Calculated properties

r²SCAN+rVV10 run on rhombohedral ordered K0.5Na0.5Li2Sb (01-18) (space group No. 166) finished: γ_surf = 0.5 J m⁻²
r²SCAN run on tetragonal Eu4MgC3P2 (space group No. 119) finished: ΔHf = -0.6 eV per atom
the study of doping limits (r²SCAN, against HSE06's band edges) run on Ca3PbSn4O12 (space group Pm) finished: n-type Fermi-level pinning position below the conduction band edge = 0.23 eV
r²SCAN run on orthorhombic ZrCuSi (space group No. 62) finished: modulus of rigidity = 92 GPa, modulus of elasticity = 230 GPa
r²SCANh run on Mg7Cd8SnSi16P32 (space group P-4) finished: calculated electronic band gap = 0.4 eV
r²SCAN run on tetragonal Rb2ThTi2O7 (space group No. 139) finished: net magnetization = 0.0 μ_B/atom
r²SCAN+rVV10 run on ScAsO3 (space group P6322), (0001) surface finished: γ_surf = 0.1 J m⁻²
r²SCAN run on orthorhombic HfTcSi2 (021) (space group No. 55) finished: WF = 4.6 eV
r²SCAN run on FeRh3Zn2 (space group P-3m1) finished: modulus of rigidity = 90 GPa, modulus of elasticity = 236 GPa
HSE run on NaCd2Ta2N5 (space group Cmc21) finished: calculated electronic band gap = 2.9 eV
r²SCAN+U run on monoclinic Ca5V2O10 (space group No. 14) finished: ΔHf = -3.0 eV per atom
r²SCAN run on orthorhombic MgBeHfS4 (space group No. 62) finished: bulk modulus K = 85 GPa
r²SCAN run on monoclinic Rb4Sr2ZrNbO7N (space group No. 7) finished: high-frequency dielectric constant ε∞ (r2SCAN) = 3.71
r²SCAN run on orthorhombic BeZnGa2As2Te2 (space group No. 17) finished: cell volume per atom = 24 Å^3/atom
GGA-PBEsol run on rhombohedral TiNi3Zn4 (11-20) (space group No. 166), no spin finished: γ_surf = 1.6 J m⁻²
r²SCAN run on Heusler Ni2MnSn (space group No. 225) finished: ΔHf = -0.2 eV per atom [measured: formation enthalpy = -118.8 kJ/mol (298 K, direct reaction calorimetry)]